DFT results

| crystal | space group | system | observed | functional | remark | result |
|---|---|---|---|---|---|---|
| Li3Bi | P63/mmc | -1.6% uniaxial strain along [0001] | - | GLLB-SC | - | conduction-band effective mass 0.30 mₑ |
| InAlGa2P4 | Cm | - | - | MACE-MPA-0 (machine-learned potential) | - | volume per atom 22.3 Å³ per atom |
| ordered Sb2Se1.5Te1.5 | - | two-dimensional structure, in-plane ε_xx = ε_yy = +4.5% | - | PBE+D3(BJ) | doubtful | electron affinity (EA) 4.75 eV |
| ordered Ge2.5Si0.5N4 | I-4, #82 | biaxial ε_∥ = -2.4%, (001) plane | - | PBE0@PBE | - | calculated bandgap energy 4.72 eV |
| ordered Rb0.5Li0.5F | C2/c, #15 | under uniaxial strain of +0.8% in the [100] direction | - | PBE+D3(BJ) | - | calculated bandgap energy 6.51 eV |
| Ti2NbVO8 | Pmmm, #47 | - | - | DFT-PBEsol | - | unit-cell parameter a 2.947 Å; unit-cell parameter b 6.532 Å; lattice constant c 6.596 Å; ρ 4.806 g cm⁻³; average nearest-neighbour interatomic distance 1.962 Å; d_min(O–first shell) 1.951 Å |
| TiMoN2 | P-6, #174 | biaxial ε_∥ = +1.6%, (0001) plane | - | DFT-r2SCAN | - | density of states within about 0.4 eV of the Fermi energy 0.284 states/eV per atom; E_strained − E_unstrained 9.961 meV per atom; mean in-plane stress σ_∥ (positive = tensile) 9.682 GPa |
| Li2CoMn3O8 | R3m, #160 | biaxial ε_∥ = +1%, (0001) plane | - | SevenNet-0 (machine-learned potential) | - | volume per atom 10.4 Å³ per atom |
| InGa5As2Sb4 | P3m1, #156 | - | - | DFT-PBEsol | - | formation energy -0.16 eV atom⁻¹ |
| CsRbSnClI5 | Imm2 | - | - | HSE06@PBE | - | calculated bandgap energy 1.09 eV |
| V2PO5 | C2/c, #15 | - | - | PBE+U | - | volume per atom 11.8 Å³ per atom |
| bismuth cobaltate (BiCoO3) | R3c, #161 | biaxial ε_∥ = +1%, (0001) plane | - | DFT-PBEsol | - | E_strained − E_unstrained 2.041 meV per atom; mean in-plane stress σ_∥ (positive = tensile) 3.277 GPa |
| Mg4InNbO8 | I-4, #82 | - | - | SevenNet-l3i5 (machine-learned potential) | - | formation energy -2.35 eV atom⁻¹ |
| WMo2ReS8 | Pmm2, #25 | under uniaxial strain of +1% in the [100] direction | - | r²SCAN+D3(BJ) | - | unit-cell parameter a 3.196 Å; unit-cell parameter b 12.27 Å; lattice constant c 5.491 Å; ρ 6.310 g cm⁻³; average nearest-neighbour interatomic distance 2.391 Å; d_min(Re–first shell) 2.360 Å |
| Au10CdSn | C2, #5 | biaxial ε_∥ = -0.75%, (001) plane | - | DFT-PBE | - | calculated bandgap energy 0.00 eV |
| SnGeSi2O8 | Immm, #71 | under uniaxial strain of +1% in the [100] direction | - | DFT-PBEsol | - | harmonic mean of the directional hole effective masses 1.306 mₑ; E_strained − E_unstrained 1.154 meV per atom; uniaxial stress (tension positive) 4.178 GPa |
| BaCa2Sb2 | P-3m1, #164 | - | - | DFT-PBE | - | formation energy -1.08 eV atom⁻¹ |
| RbKTa2O6 | Amm2, #38 | - | - | DFT-PBEsol | - | ρ 7.505 g cm⁻³; average nearest-neighbour interatomic distance 2.159 Å; unit-cell parameter a 4.008 Å; unit-cell parameter b 8.018 Å; lattice constant c 8.020 Å; Ta-site bond length averaged over the 5 nearest neighbours 2.000 Å |
| antiferroelectric orthorhombic lead hafnium oxide | - | under uniaxial strain of +0.5% in the [010] direction | - | CHGNet 0.3.0 (machine-learned potential) | - | E_strained − E_unstrained 0.166 meV per atom; uniaxial stress (tension positive) 0.736 GPa |
| zinc tin trioxide (ZnSnO3) | R-3, #148 | keeping the ZnGeO3 lattice | unstrained ZnSnO3 (R-3): optical gap = 3.7 eV (at an unstated temperature, by optical absorption) | HSE06@PBE | - | calculated bandgap energy 4.21 eV |
| ordered Sc0.8Ga0.2N | C2/m, #12 | - | - | DFT-PBEsol | doubtful | one-third of the trace of the high-frequency dielectric tensor 10.54; long-wavelength index of refraction (isotropic average) 3.247 |
| alpha-cristobalite silicon(IV) oxide | - | - | highest zone-centre phonon = 1196 cm⁻¹ (powder, infrared spectroscopy) | DFT-PBEsol | without LO-TO splitting | top zone-centre optical mode 1185 cm^-1 |
| Ba2Mg2CoF10 | C2/m, #12 | - | - | DFT-r2SCAN | - | largest local spin magnetic moment μ_spin 2.770 μ_B |
| W2MoSi6 | C222, #21 | - | - | DFT-HSE06 | - | calculated bandgap energy 0.34 eV |
| cadmium(II) telluride (CdTe) | - | - | bulk modulus = 44.5 GPa (zincblende) | DFT-r2SCAN | - | bulk modulus 40 GPa |
| BiSb3Se3Te3 | R3m, #160 | biaxial ε_∥ = -2.25%, (001) plane | - | r²SCAN+D3(BJ) | - | calculated lowest direct bandgap 0.224 eV |
| Zr3GeO8 | Amm2, #38 | - | - | DFT-PBE | doubtful | harmonic mean of the directional hole effective masses 1.837 mₑ |
| ordered Sn0.5Ge2.5N4 | R-3m, #166 | - | - | SevenNet-l3i5 (machine-learned potential) | - | volume per atom 10.9 Å³ per atom |
| TaWSe4 | P-6m2, #187 | biaxial ε_∥ = +1.5%, (0001) plane | - | LDA+SOC | - | density of states within about 0.2 eV of the Fermi energy 0.416 states/eV per atom |
| magnesium monoxide (MgO) | - | - | band gap = 8.0 eV (probably optical gap) | GW (G0W0 from PBEsol) | - | calculated bandgap energy 6.92 eV |
| HfGe2Si3N8 | C2 | -2% biaxial strain in the (001) plane | - | DFT-r2SCAN | doubtful | harmonic mean of the directional hole effective masses 1.455 mₑ |
| TiMo | Cmmm, #65 | shear strain of +2.4% between the [100] and [010] directions | - | AM05 | - | density of states within about 0.2 eV of the Fermi energy 1.163 states/eV per atom; average electron speed at the Fermi level 4.545 10⁵ m/s; E_strained − E_unstrained 1.399 meV per atom; stress in shear 1.278 GPa |